Simulation summary

compound & symmetry & case & functional & volume [Å³ per atom] & experiment \\
\hline
GaAlB2N4 & Cm & Cm order with 46% unlike pairs & PW91 & 8.6 & - \\
zinc-blende GaAs & - & - & PET-OMat-S (machine-learned potential) & 23.8 & volume 22.59 Å³/atom (diffraction) \\
rhombohedral ordered Sc$_{0.8}$Al$_{0.2}$N & R$\bar{3}$m & +3% biaxial strain in the (0001) plane & PBE & 11.4 & - \\
CuAu-ordered Ga$_{0.5}$In$_{0.5}$P & - & - & GFN1-xTB (tight binding) & 24.1 & - \\